Computed values

With HSE06@PBE, we obtain for a neutral Se vacancy in β-GaSe (P63/mmc) (32-atom cell) a calculated gap between the highest occupied and lowest unoccupied levels of 0.701 eV.

Calculations on a neutral tin-site vacancy in cadmium tin fluoride (CdSnF6) (#148) (32-atom simulation cell, +1.2% equibiaxial strain parallel to (0001)) with PBEsol yield an average nearest-neighbor outward relaxation at the defect site of -0.393 Å and a maximum host-atom displacement of 2.036 Å.

Calculations on the (100) surface of MnP-type tungsten phosphide (11.4 Å slab) with vdW-DF-C09 yield a calculated band gap of 0.00 eV. As measured, bulk WP (Pnma) has a band gap of 0 eV (a metal, no gap).

Calculations on a neutral P-on-In antisite in InAlPAs (R3m) (28-atom cell) with PBE yield an average nearest-neighbor outward relaxation at the defect site of -0.061 Å and a maximum host-atom displacement of 0.201 Å.

Calculations on the (001) surface of W2GeSi3 (Imma) (4.0 Å film) with PBE yield a ⟨d_NN⟩ of 2.520 Å, a geometric slab thickness excluding atomic radii of 2.772 Å and a shortest interatomic distance of 2.439 Å.

With PBEsol, we obtain for the (110) surface of zirconium platinum silicide (ZrPtSi) (#216) (6.4 Å slab) an E_surf of 2.19 J/m2.

Calculations on HfSnS2Se2 (#8) with PBE+D3(BJ) yield a volume of 23.9 Å³ per atom.

With LDA, we obtain for the (110) surface of beta-HgS (F-43m) (16.6 Å film) a calculated band gap of 0.15 eV. Experimentally, HgS (F-43m) has an optical gap of 0.54 eV (film, absorption edge from transmission and reflection).

Calculations on the (11-20) surface of magnesium scandium aluminum oxide (MgScAlO4) (#160) (4.9 Å slab) with HSE06 yield a calculated band gap of 4.70 eV.

With PBEsol, we obtain for the (001) surface of t-lanthanum niobate (8.8 Å slab) a calculated lowest direct bandgap of 3.750 eV. In the lab, bulk LaNbO4 (monoclinic fergusonite, C2/c) shows a band gap of 4.35 eV (powder, UV-vis diffuse reflectance).

With PBE+D3(BJ), we obtain for Hf3ZrSe3STe4 (Cm) a formation energy per atom of -1.12 eV per atom.

With PBEsol, we obtain for a neutral Sc vacancy in ScIn2GaN4 (P3m1) (32-atom cell) (remark: doubtful: the moment doesn't fit the electron count, so bands are partly filled on this k-mesh) a calculated largest E_g near the Fermi energy of 0.213 eV and a calculated gap between the highest occupied and lowest unoccupied levels of 0.000 eV.

With PBE, we obtain for oxygen on the nitrogen site (next to 3 Nb, 2 Ta and 1 Zr) in zirconium tantalum niobium nitride (ZrTa2Nb3N6) (#38) (x_O = 16.7%) an a of 5.642 Å, a cell parameter along the b axis of 3.006 Å, a unit-cell edge length c of 15.59 Å, an average nearest-neighbor distance at the 6-coordinate dopant site of 2.282 Å and a per-atom volume change ΔV/V_0 of 0.831 %.

Calculations on a neutral Si-on-Co antisite in NiCo2Si6 (P-3m1) (36-atom cell) with PBEsol yield an average nearest-neighbor outward relaxation at the defect site of 0.132 Å and a maximum host-atom displacement of 0.154 Å.

Calculations on scandium indium aluminum oxide (ScInAl2O6) (#146) with PBEsol yield a calculated largest E_g near the Fermi energy of 3.588 eV and a calculated gap between the highest occupied and lowest unoccupied levels of 3.588 eV.

With LDA, we obtain for CoCu2 intermetallic (#139) a D(E) averaged from about 0.2 eV below to about 0.2 eV above E_F of 0.883 states/eV per atom, a ⟨v_F⟩ of 3.334 10⁵ m/s, a spin polarisation of the electronic states near the Fermi level of -60.66 % and a maximum local spin moment of 1.476 Bohr magnetons.

With HSE06, we obtain for CsRb3IrCuC4 (#156) a calculated band gap of 1.32 eV.

With rev-vdW-DF2, we obtain for a neutral W vacancy in TaWS3Te (P3m1) (24-atom cell) (remark: doubtful) a D(E) averaged from about 0.4 eV below to about 0.4 eV above E_F of 0.558 states/eV per atom.

With r²SCAN, we obtain for an atomically thin sheet of tantalum diselenide an E_vac − E_F of 4.82 eV.

Calculations on the (010) surface of MoGeSi (#65) (12.1 Å slab) with PBE yield an E_surf of 1.65 J/m2.

With r²SCAN, we obtain for tin germanide (Sn3Ge) (#9) an average distance from Sn to its 4 nearest neighbors of 2.811 Å and an average distance from Ge to its 4 nearest neighbors of 2.681 Å.

Calculations on the (001) surface of LaMnSi2 (Cmcm) (8.0 Å film) with PET-OMat-S (machine-learned potential) yield an E_surf of 1.28 J/m2.

With r²SCAN0, we obtain for phosphorus on the sulfur site (next to 3 Zr) in zirconium titanium sulfide (ZrTiS4) (#164) (sublattice concentration 1/16) (remark: doubtful: the step to a band edge, which was taken from another method's bands, may not hold here) a calculated gap between the highest occupied and lowest unoccupied levels of 0.000 eV.

Calculations on the (010) surface of tantalum(V) oxide (#59) (6.6 Å slab) with PBEsol (remark: doubtful: it includes the strain energy of another functional's geometry) yield an E_surf of 0.89 J/m2.